Calculated properties

[WC] rhombohedral NiF₃ (R3̄c, rhombohedral): largest atomic spin magnetic moment = 0.824 Bohr magnetons
[r2SCAN meta-GGA] orthorhombic CaLuGaSi (calcium lutetium gallium silicide) (Amm2, orthorhombic): electron-phonon coupling strength λ = 0.494, 300 K electron mean free path = 3.504 nm
[HSE06+D3(BJ)] SiGeS2Se2 (Imma): reciprocal of the direction-averaged inverse hole effective mass = 0.879 m₀, GH = 11.26 GPa, isotropic Young's modulus in the Voigt–Reuss–Hill (VRH) scheme = 28.77 GPa, frequency of the highest optical mode at Γ in the computed cell = 560.9 cm^-1, energy relative to the composition-weighted average of SiSSe and GeSSe in their Cmmm forms = 0.599 meV atom⁻¹, Voigt-Reuss-Hill Poisson ratio ν_VRH = 0.278
[r²SCAN+D3(BJ)] tetragonal BeO (beryllium oxide) (I4/m, tetragonal): theoretical electronic band gap = 7.30 eV [experiment: BeO (P63mc): band gap = 10.5 eV (300 K, average over anisotropy)]
[r2SCAN meta-GGA] hexagonal YbHgSn intermetallic (P6₃mc, hexagonal), biaxially strained by +2% in the (0001) plane: volumetric mass density = 10.33 g/cc, ⟨dNN⟩ = 3.008 Å, distance from tin to the closest atom in its first coordination shell = 2.934 Å, longest Sn–neighbour distance in the first coordination sphere = 3.540 Å
[DFT-LDA] tetragonal Sc₂CoAg intermetallic (P4/mmm, tetragonal), under 3 GPa pressure: magnetization M = 0.06 μB per atom
[DFT-LDA] rhombohedral GaS (gallium sulfide) (R3̄m, rhombohedral), [112̄0] axis strained by -3%, remaining dimensions unchanged: total energy per atom referenced to zero strain = 7.338 meV atom⁻¹, uniaxial stress σ (positive in tension) = -3.947 GPa
[r²SCAN+SOC] trigonal Al₃InSbAs₃ (P3m1, trigonal): reciprocal of the direction-averaged inverse hole effective mass = 0.230 m₀
[DFT (PBEsol)] ZnSb2 (Immm): volume = 24.0 Å^3/atom
[HSE06 hybrid DFT] tetragonal Sb₄AlP₄As (I4̄m2, tetragonal): volume = 26.5 Å^3/atom
[HSE06 hybrid DFT] Lu2O3 (Pnma): theoretical smallest valence-to-conduction band gap at the same k-point = 4.418 eV [experiment: Lu2O3 (Ia-3): band gap = 5.5 eV (optical edge)]
[DFT (PBEsol)] rock-salt CaO: volume = 13.5 Å^3/atom [experiment: volume = 13.94 Å³/atom (298 K, diffraction)]
[GW (G₀W₀@r²SCAN)] rhombohedral ZnReO₃ (zinc rhenium oxide) (R3̄, rhombohedral): theoretical electronic band gap = 1.23 eV
[HSE06 hybrid DFT] chalcopyrite AgInSe2 (I-42d), -1.5% uniaxial strain along [110]: theoretical electronic band gap = 0.97 eV [experiment: unstrained AgInSe2 (I-42d): band gap = 1.23 eV (approximate)]
[r2SCAN meta-GGA] hexagonal Al₃NiPtCuZr₃ (P6̄, hexagonal): volumetric mass density = 7.428 g/cc, ⟨dNN⟩ = 2.605 Å, length of lattice vector a = 6.665 Å, c-axis length = 3.904 Å, mean Cu-site bond distance (CN = 9) = 2.720 Å
[r2SCAN meta-GGA] tetragonal LiRbTeO₄ (I4̄, tetragonal) (remark: without LO-TO splitting): highest-frequency Γ mode without LO–TO splitting = 804 cm^-1
[vdW-DF-C09] cubic Ba₂ZrPbO₆ (barium zirconium lead oxide) (Fm3̄m, cubic), uniaxial strain ε = -1% along [111]: total energy per atom referenced to zero strain = 0.897 meV atom⁻¹, uniaxial stress σ (positive in tension) = -1.895 GPa
[r²SCAN+rVV10] orthorhombic FePtPdCu intermetallic (F222, orthorhombic): volume = 13.4 Å^3/atom
[TASK] bcc Mo, biaxially strained by -1.6% in the (110) plane: electronic density of states near the Fermi level (within about 0.2 eV) = 0.555 states/eV per atom, mean magnitude of the group velocity on the Fermi surface = 8.880 10⁵ m/s
[r2SCAN meta-GGA] cubic TiZr₂V intermetallic (F4̄3m, cubic) (remark: doubtful): volume = 20.1 Å^3/atom
[HSE06 hybrid DFT] cubic PdCu₄Sb (palladium copper antimonide) (F4̄3m, cubic), +1.12% shear deformation between [001] and [110] (remark: without LO-TO splitting): highest-frequency Γ mode without LO–TO splitting = 311 cm^-1
[r2SCAN meta-GGA] cubic PdAl₂ intermetallic (Fm3̄m, cubic): elastic stiffness c44 = 42.99 GPa, Voigt-Reuss-Hill Poisson ratio ν_VRH = 0.357, longitudinal sound speed in the polycrystalline material = 5.773 km s⁻¹, polycrystalline transverse sound velocity = 2.721 km s⁻¹, Debye characteristic temperature from elastic data = 353.8 K
[HSE06+D3(BJ)] InGeTe3 (P-31m): elastic stiffness c33 = 42.38 GPa, elastic stiffness c44 = 13.91 GPa, Voigt-Reuss-Hill Poisson ratio ν_VRH = 0.257
[r²SCAN+D3(BJ)] rhombohedral Te₂Se (R3m, rhombohedral), under 1 GPa pressure: lowest zone-centre optic mode frequency (negative when imaginary) = 83.54 cm^-1, Tr(κL)/3 at room temperature = 2.418 W m⁻¹ K⁻¹, κ_lat ⊥ c at room temperature = 3.006 W m⁻¹ K⁻¹, phonon thermal conductivity along the c-axis at room temperature = 1.242 W m⁻¹ K⁻¹, average lattice thermal conductivity of the isotopically pure crystal at room temperature = 2.433 W m⁻¹ K⁻¹